Calculations on Sc5Ga3N8 [Pmmm, #47] with OFR2 yield a mean atomic volume of 10.7 Å³ per atom.
Calculations on Hf2SiN [P63/mmc] with MACE-MPA-0 (machine-learned potential) yield a mean atomic volume of 15.0 Å³ per atom.
Calculations on RbKCa2P2 [P4mm, #99] with DFT-PBEsol yield a mean atomic volume of 31.3 Å³ per atom.
With r2SCAN+D4+SOC, we obtain for In2S [Cmcm] a mean atomic volume of 24.3 Å³ per atom.
With DFT (r2SCAN), we obtain for In2Ga3NAs4 [R3m, #160] a mean atomic volume of 22.3 Å³ per atom.
Calculations on Au2Ni2SnSb [I4mm] with DFT (r2SCAN) yield a mean atomic volume of 17.6 Å³ per atom.
Calculations on Y4Se3SCl4 [Fmm2, #42] with DFT (LDA) yield a mean atomic volume of 26.4 Å³ per atom.
Calculations on Y3CuS6 [P-1, #2] with MACE-MPA-0 (machine-learned potential) yield a mean atomic volume of 22.5 Å³ per atom.
Calculations on MgIr2Ga [P4/mmm, #123] (+0.75% (100) biaxial strain) with DFT (r2SCAN) yield a mean atomic volume of 14.2 Å³ per atom.
Calculations on kotulskite (PdTe) [P6_3/mmc, #194] (+2.4% (10-10) biaxial strain) with hybrid DFT (HSE06) yield a mean atomic volume of 21.6 Å³ per atom. When unstrained PdTe (P63/mmc) is measured, the volume is 21.17 Å³/atom (diffraction).
Calculations on HfZrS4 [P2/m, #10] (ε_[010] = -3%, uniaxial) with r2SCAN+rVV10 yield a mean atomic volume of 22.4 Å³ per atom.
Calculations on Hg3Zn3SeS3Te2 [Cm, #8] with PET-OMat-S (machine-learned potential) yield a mean atomic volume of 27.2 Å³ per atom.
With PET-OMAD-S (machine-learned potential), we obtain for KTaO3 [Cmmm, #65] a mean atomic volume of 13.3 Å³ per atom. Experiment gives KTaO3 (Pm-3m) a volume of 12.69 Å³/atom (298 K, diffraction).
With rVV10, we obtain for BiSAt [P21/m] (+3% uniaxial strain along [100]) a mean atomic volume of 37.1 Å³ per atom.
With DFT (r2SCAN), we obtain for TaNb3Pd8 [C2/m] a mean atomic volume of 15.6 Å³ per atom.
With SevenNet-l3i5 (machine-learned potential), we obtain for Sn2GeSi9 [P3m1, #156] (ε_[0001] = +1.2%, uniaxial) a mean atomic volume of 23.2 Å³ per atom.
With vdW-DF2, we obtain for Sn3SiO8 [C2, #5] a mean atomic volume of 22.2 Å³ per atom.
With DFT-PBEsol, we obtain for K2MgPbTe4 [I-42m, #121] a mean atomic volume of 33.1 Å³ per atom.
With DFT-PBEsol, we obtain for CsClF6 [R-3m, #166] (ε_[11-20] = +2%, uniaxial) (remark: doubtful: two programs disagree under PBEsol) a mean atomic volume of 18.5 Å³ per atom.
With rVV10, we obtain for HRhS2 [Pmn21] (-1% biaxial strain in the (010) plane) a mean atomic volume of 16.2 Å³ per atom.
With SCAN+rVV10, we obtain for CaMg2NP [P4/mmm] a mean atomic volume of 16.4 Å³ per atom.
With DFT-PBEsol, we obtain for MgZn2Sn2Se5 [R3m, #160] a mean atomic volume of 21.8 Å³ per atom.
With DFT-PBEsol, we obtain for Y2S3 [C2/c, #15] a mean atomic volume of 24.9 Å³ per atom. In the lab, Y2S3 (P21/m) shows a volume of 23.57 Å³/atom (293 K, diffraction).
With hybrid DFT (HSE06), we obtain for TaNbSb2 [Pmm2, #25] a mean atomic volume of 20.8 Å³ per atom.